DFT results

Compound  Symmetry  Functional  Bulk elastic modulus [GPa]  lab value
BeSr2SiH2  #194  r2SCAN+rVV10  49  -
Hf2Ga2MgSe8  #164  r2SCAN+rVV10  35  -
Ru2AcGe2  #62  DFT-r2SCAN  120  -
Mg12GeAs3N4  #229  DFT-r2SCAN  93  -
Co3V2O8  Cmce  r2SCAN+U  132  bulk modulus = 122 GPa (powder, high-pressure X-ray diffraction to 9.3 GPa)
HgZn7S8  P3m1  r2SCAN+rVV10  78  -
RbSiF5  #8  r2SCAN+rVV10  8  -
LaAlB2O6  #148  DFT-r2SCAN  163  -
TiYO2N  #19  DFT-r2SCAN  197  -
NbHf15Ge16  #8  DFT-r2SCAN  139  -
PbLu6Bi9Te24  R3m  DFT-r2SCAN  20  -
CuBS2  #33  DFT-r2SCAN  121  -
NbIr4Zn3  C2/m  DFT-PBEsol  223  -
Nd2Rh2Al  Cmce  DFT-r2SCAN  97  -
Rh31OsGe16  #6  DFT-r2SCAN  210  -
Pt4Ti3Sb4  #121  r2SCAN+rVV10  138  -
Zr6GeBiN2  #59  DFT-PBEsol  147  -
half-Heusler CoTiSb  -  DFT-PBEsol  157  -
SnNiZr  #189  DFT-r2SCAN  140  -
In4Zr5  #123  DFT-r2SCAN  98  -
V2AlO4  #51  r2SCAN+U  191  -
AlLa2B10  #119  DFT-r2SCAN  137  -
Lu2Cu2O3HSeS  #166  r2SCAN+D4  88  -
PdIn7V7O28(SO4)  P1  DFT-PBEsol  78  -
RbNbSe2  P63/mmc  r2SCAN+rVV10  66  -
In11Ni9Rb2  #166  r2SCAN+rVV10  46  -
Th8Au9In7  F-43m  DFT-r2SCAN  97  -
AuPdHf6  #200  DFT-r2SCAN  135  -
beta-MoGe2  #139  DFT-r2SCAN  177  -
NbCrInO7  #143  r2SCAN+rVV10  57  -
CsHf8Nb8Si16Sb9Te7  Cm  r2SCAN+rVV10  45  -
Y4Mg3Si2  Amm2  DFT-r2SCAN  54  -